{"compound": "K4ZnAs2", "space_group": "R-3m, no. 166", "observed": "a = 5.753, c = 26.866 Å (293 K, diffraction structure refinement)", "method": "GGA-PBEsol", "cell length a [Å]": 5.679, "unit-cell parameter c [Å]": 26.69}
{"compound": "In3AlGa2P6", "space_group": "P31m, no. 157", "method": "r²SCAN", "cell length a [Å]": 6.936, "unit-cell parameter c [Å]": 6.621}
{"compound": "Mg4SSe3", "space_group": "Pm", "system": "Sb substituting for S, 1 in 4", "method": "GGA-PBEsol", "cell length a [Å]": 6.693, "b-axis length [Å]": 4.228, "unit-cell parameter c [Å]": 7.308, "avg. dopant–NN distance (4 neighbors) [Å]": 2.777, "change in average atomic volume [%]": 2.618}
{"compound": "CsRbSnI6", "space_group": "F-43m, no. 216", "system": "point defect Hf_Sn, 1 in 4", "method": "GGA-PBEsol", "cell length a [Å]": 11.51, "avg. dopant–NN distance (6 neighbors) [Å]": 2.826, "change in average atomic volume [%]": 0.265}
{"compound": "potassium pentafluoroaluminate", "space_group": "P4/mmm, no. 123", "observed": "a = 5.97, c = 3.7 Å (K2AlF5-1, Cs2MnF5 type, approximate, rounded value)", "method": "GGA-PBEsol", "cell length a [Å]": 5.896, "unit-cell parameter c [Å]": 3.718}
{"compound": "CdHg3Zn2Te6", "space_group": "P3m1, no. 156", "method": "GGA-PBEsol", "cell length a [Å]": 4.492, "unit-cell parameter c [Å]": 22.26}
{"compound": "4H-germanium", "system": "point defect Ga_Ge (site 2 of 2), under -3% of biaxial strain in the (0001) plane, 3.12% Ga", "method": "GGA-PBE", "cell length a [Å]": 3.951, "unit-cell parameter c [Å]": 13.51, "avg. dopant–NN distance (4 neighbors) [Å]": 2.435, "change in average atomic volume [%]": 0.150}
{"compound": "GaAl3O6", "space_group": "R3, no. 146", "system": "point defect Hg_Al (site 3 of 3), 1 in 12", "method": "GGA-PBE", "cell length a [Å]": 4.946, "unit-cell parameter c [Å]": 13.39, "avg. dopant–NN distance (6 neighbors) [Å]": 2.233, "change in average atomic volume [%]": 4.216}
{"compound": "SrCa4S5", "space_group": "R-3m, no. 166", "method": "r²SCAN", "cell length a [Å]": 4.081, "unit-cell parameter c [Å]": 50.02}
{"compound": "zincblende cadmium telluride", "space_group": "F-43m, no. 216", "system": "point defect Ga_Cd, 1 in 16", "method": "GGA-PBE", "cell length a [Å]": 6.599, "avg. dopant–NN distance (4 neighbors) [Å]": 2.822, "change in average atomic volume [%]": 0.160}
{"compound": "HfNbCN", "space_group": "P4/mmm", "system": "under +1.5% of biaxial strain in the (001) plane (on the ordered crystal's own axes)", "method": "GGA-PBEsol", "cell length a [Å]": 3.199, "unit-cell parameter c [Å]": 4.487}
{"compound": "BaSr4O5", "space_group": "Immm, no. 71", "method": "GGA-PBEsol", "cell length a [Å]": 3.668, "b-axis length [Å]": 5.215, "unit-cell parameter c [Å]": 18.45, "calculated density [g/cm³]": 5.343, "mean nearest-neighbour distance [Å]": 2.545, "closest atom–atom distance [Å]": 2.520}